Crystal & Space group & Case & Functional & Remark & Result & experiment \\
\hline
CuAlTi2O6 & R3 & -0.75% biaxial strain in the (0001) plane & hybrid DFT (HSE06) & - & calculated band gap 2.23 eV & - \\
BiGaO4 & No. 152 & - & DFT (PBE) & - & density 5.601 g/cm³; mean distance to the nearest neighbour 1.892 Å; lattice constant a 5.298 Å; lattice constant c 12.54 Å; mean distance from the Bi site to its 4 nearest neighbours 2.032 Å & - \\
hexagonal CdTe & - & - & DFT (PBE) & - & lowest optical phonon at the zone centre (negative if imaginary) 24.12 cm⁻¹ & - \\
ordered CdS0.4Se0.4Te0.2 & No. 44 & - & GLLB-SC & - & electron effective mass 0.11 m_e & - \\
CdMnO2 & C2/m & +1.6% uniaxial strain along [100], other dimensions held & PBE+U & - & largest spin moment on one atom 4.671 μB & - \\
NiO & No. 166 & ε = +2.4% along [0001], all other strain components zero & revPBE & - & largest spin moment on one atom 1.353 μB & unstrained NiO (NaCl type, rhombohedrally distorted, R-3m): ordered moment 1.8 μB (for Ni) \\
ordered Ge1.5Si1.5N4 & No. 174 & - & DFT (PBE) & - & volume 11.6 Å³/atom & - \\
Bi2SbGaTe6 & No. 8 & +0.5% (100) biaxial strain & rev-vdW-DF2 & - & lattice constant a 20.38 Å; lattice constant b 4.308 Å; lattice constant c 7.526 Å; density 6.987 g/cm³; mean distance to the nearest neighbour 2.965 Å; shortest distance from Bi to its first shell of neighbours 3.086 Å & - \\
ZrGeSi2O8 & No. 156 & - & DFT (r2SCAN) & - & volume 20.7 Å³/atom & - \\
ordered W0.5Mo0.5Ge0.75Si1.25 & No. 38 & - & MACE-MPA-0 (machine-learned potential) & - & formation energy -0.26 eV/atom & - \\
SrNi2P3 & P21/c & - & DFT (PBE) & - & magnetic moment 0.00 μB/atom & - \\
ordered SnW0.5Mo0.5S4 & No. 25 & ε = +3% along [100], all other strain components zero & DFT (LDA) & doubtful: a control may not isolate what it is meant to, or may not be quite as described & density of states within about 0.4 eV of the Fermi level 0.318 states/eV per atom & - \\
CSi3 & No. 160 & -1.2% (0001) biaxial strain & DFT (PBE) & - & lattice constant a 3.364 Å; lattice constant c 17.91 Å; density 2.731 g/cm³; mean distance to the nearest neighbour 2.028 Å; shortest distance from Si to its first shell of neighbours 1.920 Å; longest distance from Si to its first shell of neighbours 2.354 Å & - \\
Hf2Ge3O10 & No. 12 & - & MACE-MPA-0 (machine-learned potential) & without LO-TO splitting & highest zone-center phonon 756 cm-1 & - \\
TiPbS3 & No. 221 & at 3 GPa & PET-OMat-S (machine-learned potential) & - & volume 21.0 Å³/atom & - \\
V3TaN4 & No. 166 & - & r2SCAN+rVV10 & - & density of states within about 0.2 eV of the Fermi level 0.732 states/eV per atom & - \\
FeCdSr2O4 & No. 139 & under biaxial strain of -2.4% in the (100) plane, other dimensions fixed & DFT (PBEsol) & - & density of states within about 0.2 eV of the Fermi level 0.517 states/eV per atom; spin polarisation near the Fermi level -68.21 %; largest spin moment on one atom 2.404 μB; energy relative to the unstrained cell 12.67 meV/atom; mean in-plane stress, positive in tension -5.967 GPa & - \\
ScSbSTe2 & R3m & - & DFT (r2SCAN) & - & calculated band gap 0.15 eV & - \\
Ta2NbTi2C5 & No. 12 & +2.25% (100) biaxial strain & DFT (PBE) & - & lattice constant a 10.33 Å; lattice constant b 3.205 Å; lattice constant c 7.838 Å; density 9.051 g/cm³; mean distance to the nearest neighbour 2.184 Å; shortest distance from C to its first shell of neighbours 2.165 Å & - \\
Ni3PtGe4 & No. 146 & - & DFT (LDA) & - & formation energy -0.23 eV/atom & - \\
In5GaTe4Se2 & - & sheet, +3% biaxial strain in its plane & hybrid DFT (HSE06) & - & ionization potential 5.86 eV & - \\
ReSnS2Se2 & No. 10 & - & MS2 & - & density of states within about 0.2 eV of the Fermi level 0.573 states/eV per atom & - \\
In2AlP3 & I-4m2 & - & GW (G₀W₀@PBE) & - & calculated band gap 1.78 eV & - \\
AgW & No. 65 & - & EAM (force field) & doubtful: the cell is unstable against strain in DFT & bulk modulus 207 GPa & - \\
SnZrBa2O6 & No. 225 & at 5 GPa & B3LYP & - & calculated band gap 6.19 eV & BaZr0.5Sn0.5O3 (alloy, Pm-3m) at ambient pressure: band gap 4.2 eV (UV-vis diffuse reflectance at room temperature) \\
cubic BaTiO3 & Pm-3m & -3% biaxial strain in the (111) plane, other dimensions held & DFT (PBE) & - & mean distance to the nearest neighbour 2.134 Å; shortest distance from Ba to its first shell of neighbours 2.766 Å; longest distance from Ba to its first shell of neighbours 2.824 Å & - \\
TiNbSr2O6 & No. 87 & - & DFT (PBEsol) & - & formation energy -3.14 eV/atom & - \\
TiSiTe2 & No. 25 & at 4.5 GPa & rev-vdW-DF2 & - & density of states at the Fermi level 0.531 states/eV per atom & - \\
ordered Sn0.2Si0.8C & No. 119 & +0.75% (100) biaxial strain & DFT (PBE) & - & lattice constant c 22.86 Å; density 4.139 g/cm³; mean distance to the nearest neighbour 1.939 Å; shortest distance from Sn to its first shell of neighbours 2.143 Å; longest distance from Sn to its first shell of neighbours 2.146 Å; strain normal to the (100) plane -0.229 % & - \\
Ba2TiSnO6 & P4/mmm & +2% biaxial strain in the (001) plane, other dimensions held & MACE-MPA-0 (machine-learned potential) & - & energy relative to the unstrained cell 10.90 meV/atom; mean in-plane stress, positive in tension 5.955 GPa & - \\
HfZr2VN4 & P4mm & +1% biaxial strain in the (001) plane & MACE-MPA-0 (machine-learned potential) & - & volume 11.6 Å³/atom & - \\
Al5SbAs4 & R3m & - & revTPSS & doubtful: it includes the strain energy of another functional's geometry & formation energy -0.35 eV/atom & - \\